First-principles data

We ran r2SCAN on Nb4W5(211) surface (space group #139) and found that its specific surface energy is 3.22 J m⁻².
When Lu2CH2 (space group #164) is calculated with r2SCAN, the ρ_calc is 9.69 g/cm3, the energy relative to competing phases is -42 meV atom⁻¹, the atomization energy per atom is 4.91 eV/atom and the DOS at E_F is 0.08 per eV per atom.
When CrIrO4 (space group Cmmm) (double counting: following, kelvin: 1000) is calculated with r²SCAN+DMFT at 1000 K, the share of the density of states projected onto magnetic ions at the poorer gap edge in dynamical mean-field theory (0 if there is no gap or a wide band sets it) is 0.00 %.
We ran r²SCAN+rVV10 on the (010) surface of Co2Ir (space group Cmcm) and found that its specific surface energy is 2.31 J m⁻².
When TcRu (space group #187) is calculated with r2SCAN, the bulk modulus B is 334 GPa.
When Dy4S3Br (space group #194) is calculated with r2SCAN, the average volume per atom is 22.0 A^3/atom.
When Ta3Mo4 (space group I4/mmm) is calculated with r2SCAN, the elongation ratio of the Wulff shape is 1, the flatness of the Wulff polyhedron is 1, the Wulff-shape surface energy Σγ_hkl A_hkl/ΣA_hkl is 3.08 J m⁻², the formation energy at a particle size of 5 nm is 0.199 eV/atom and the sphericity Ψ of the equilibrium particle shape is 0.96.
We ran r2SCAN on Cs8Mg4(TeO4)(SeO4)7·24H2O (space group #1) and found that its ρ_calc is 3.00 g/cm3, its energy relative to competing phases is 6 meV atom⁻¹ and its atomization energy per atom is 3.73 eV/atom.
When TaAl3 (space group #12) is calculated with r2SCAN, the average volume per atom is 16.8 A^3/atom. Experimentally, TaAl3 (I4/mmm) has a volume of 15.75 Å³/atom (293 K, diffraction).
We ran HSE06 on CuZn2GaSe4 (space group #82) and found that its calculated band gap is 1.64 eV.
We ran r²SCAN+rVV10 on Hf3PSe3 (space group I4132) and found that its ρ_calc is 9.10 g/cm3, its energy relative to competing phases is -32 meV atom⁻¹ and its atomization energy per atom is 6.03 eV/atom.
We ran r²SCAN+U on double perovskite Ca2MnWO6 and found that its formation energy from the elements is -2.79 eV/atom.
We ran r2SCAN on Fe13Ga3 (space group Pm-3m) and found that its formation energy from the elements is -0.08 eV/atom.
When NaYIrO4(001) surface (space group #38) (slab: large) is calculated with learned potential, on a structure that it relaxed and DFT didn't, the MLIP adsorption energy of O (MLIP-relaxed structure, no DFT relaxation) is 2.904 eV, the OOH adsorption energy from a machine learning potential (structure relaxed with that potential, not DFT) is 3.82 eV and the MLIP-predicted ΔE_O* − ΔE_OOH* on a structure relaxed with the MLIP only is -0.92 eV.
We ran r²SCAN+rVV10 on spinel Cu2GeO4 and found that its average volume per atom is 10.6 A^3/atom.
We ran r2SCAN on the (111) surface of LaNbN2 (space group Pnma) and found that its specific surface energy is 1.50 J m⁻².
When Pb2O3 (space group #14) is calculated with r2SCAN, the ρ_calc is 9.82 g/cm3, the energy relative to competing phases is 9 meV atom⁻¹ and the atomization energy per atom is 3.93 eV/atom. Measurements on it find a density of 10.05 g/cm³ (monoclinic).
We ran r2SCAN on YMnIr(211) surface (space group #74) and found that its vacuum work function is 3.56 eV.
When the (10-11) surface of Hf2GaN (space group P63/mmc) is calculated with r2SCAN, the vacuum work function is 3.89 eV.
When the (103) surface of La4Ir (space group Pbcm) is calculated with PBEsol, the vacuum work function is 2.86 eV.
We ran r²SCAN+rVV10 on In3GaP4 (space group P-43m) and found that its shear modulus is 38 GPa and its tensile modulus is 98 GPa.
When KNaSe (space group #62) is calculated with HSE06, the calculated band gap is 3.13 eV.
We ran r2SCAN on the (110) surface of Hf2Pt3Zn (space group P4mm) and found that its specific surface energy is 1.51 J m⁻².
We ran r2SCAN on AlB2-type ZrB2 (space group #191) and found that its formation energy from the elements is -1.06 eV/atom. Experiment gives ZrB2 (P6/mmm) a formation enthalpy of -324 kJ/mol (298 K).